DFT results

PBE run on HfTi3Si4 (space group Pm) finished: computed band gap = 0.00 eV
PBEsol run on rock-salt GeSe, +3% biaxial strain in the (001) plane finished: computed band gap = 0.00 eV [measured: unstrained GeSe (Pnma): band gap = 1.13 eV (single crystal, room-temperature absorption)]
PBEsol run on ordered Cd0.75Zn0.25Se0.25Te0.75 (space group R3m, #160), at 1 GPa finished: computed band gap = 0.39 eV
PBE0 run on TiSi2O6 (space group C222, #21), -1% biaxial strain in the (001) plane finished: computed band gap = 6.58 eV